DFT results

| Formula | Symmetry | Case | Method | Computed electronic band gap [eV] | experimental value |
|---|---|---|---|---|---|
| SnSe | - | 2D slab, -2% in-plane biaxial strain | GLLB-SC | 1.3 | - |
| WZrS₂Se₂ | Pm, #6 | - | r2SCAN | 0.0 | - |
| GeBi₂Te₄ | - | 2D slab, +0.8% in-plane uniaxial strain perpendicular to the shortest lattice vector | PW91 | 1.0 | - |
| BaPdZnAs₂ | C2/m, #12 | biaxial ε_∥ = +1.6%, (001) plane | PW91 | 0.0 | - |
| 1T-HfSe2 | P-3m1 | - | optB88-vdW | 0.6 | band gap = 1.13 eV (CdI2 type, indirect, optical absorption) |
| CuIn₄AuSn₄ | C2, #5 | - | PBE | 0.0 | - |
| Ba₂AgSb | Fm3̄m, #225 | biaxial ε_∥ = +0.5%, (110) plane | PBE+D3(BJ) | 0.2 | - |
| BiVS₄ | P6̄m2, #187 | under uniaxial strain of +2.4% in the [112̄0] direction | PBE+D3(BJ) | 0.0 | - |
| MgB2H8 | P42nm | -1% biaxial strain in the (100) plane | PBEsol | 5.1 | - |
| Ba₂BiTaO₆ | Pmm2, #25 | - | LDA | 1.8 | Ba2BiTaO6 (R-3): band gap = 3.2 eV (film, 40 nm, optical absorption) |
| LiI | Fm3̄m, #225 | - | GLLB-SC | 7.0 | band gap = 6.1 eV (NaCl structure) |
| M'-YTaO4 | P2/c | started as Pc | HSE06@PBE | 5.9 | optical gap = 5.1 eV (at an unstated temperature, from absorption and luminescence, on a powder) |